Formula, Space group, Method, Average volume per atom [A^3/atom], experiment
CrNi2Pd6, Fmmm, r²SCAN, 13.9, -
CaPdGa2Al4, P4/mmm, r²SCAN, 18.6, -
C12H10Cl2HgN4, P-1, r2SCAN+rVV10, 11.3, -
Ca2RhN2, I4/mmm, r²SCAN, 15.8, -
CaAg2ZrF8, Pmmm, r²SCAN, 13.9, -
Sc2Ni2Sn, Immm, r²SCAN, 17.1, Sc2Ni2Sn (P4/mbm): volume 17.00 Å³/atom (diffraction)
AgPbSn2Br8, P2/m, r2SCAN+rVV10, 32.8, -
TiPd2Au2, P21/m, r²SCAN, 15.9, -
In12Ga6Ge, R-3, r²SCAN, 24.7, -
Ca5Pd4Ag, P4/mmm, r²SCAN, 22.2, -
SrAlCmO4, I4mm, r²SCAN, 12.2, -
InGeWO6, P42nm, r2SCAN+U, 11.1, -
C20H16F8I4O4, P-1, r2SCAN+rVV10, 12.4, -
Hf3Ir2CuAl3, P-62m, r²SCAN, 16.7, -
LaMgRhGe2, I-4m2, r²SCAN, 19.8, -
La3RuAg, P-1, r²SCAN, 29.3, -